Computed values

Calculations on Ba1 Br1 Se1 [Immm] (ε_[010] = -3%, uniaxial) with SevenNet-0 (machine-learned potential) yield an elastic strain energy of 2.050 meV atom⁻¹ and a uniaxial stress (tension positive) of -0.591 GPa.
Calculations on Ti2VZn [P4/mmm] with PBEsol yield a formation energy of -0.09 eV per atom.
With PBEsol, we obtain for Rb2AlH5 (rubidium aluminum hydride) [P4/mmm] a CBM effective mass of 0.47 m₀.
Calculations on Li6PN [P-3m1] (2 + 2 superlattice) with r2SCAN yield a volume of 11.7 A^3/atom.
With r2SCAN, we obtain for CsRbLi2S2 [P4mm] a reciprocal of the direction-averaged inverse hole effective mass of 1.185 m₀.
With PBEsol0, we obtain for ordered Ga0.6Al0.4P0.2As0.8 [R3m] a computed band-gap energy of 2.59 eV.
With PBEsol, we obtain for Cu3In2AlO6 [C2/m] a min. optical phonon freq. at Γ (imag. as negative) of 54.39 cm-1.
Calculations on trigonal silver fulminate (AgNCO) [R-3] (at 8 GPa) with PET-OMat-S+D3(BJ) (machine-learned potential) yield a volume of 13.2 A^3/atom. In the lab, AgNCO (R-3) at ambient pressure shows a volume of 16.27 Å³/atom (diffraction).
Calculations on half-Heusler TaFeSb [F-43m] (+0.8% (111) biaxial strain) with r2SCAN yield an elastic strain energy of 2.084 meV atom⁻¹ and a mean in-plane stress (negative in compression) of 2.456 GPa.
Calculations on Y4C3 (yttrium carbide) [I-43d] with HISS yield a volume of 17.2 A^3/atom.
Calculations on ZnMoSe4 (zinc molybdenum selenide) [P2/c] with OFR2 yield a formation energy of -0.28 eV per atom.
Calculations on intermetallic TaTi2W3 [P4/mmm] with r2SCAN yield a phonon-limited basal-plane resistivity at 300 K of 22.68 μΩ-cm, a c-axis ρe-ph at 300 K of 28.88 μΩ-cm, an electron-phonon mass enhancement parameter λ of 1.217 and an electron mean free path λ (300 K) of 2.487 nm.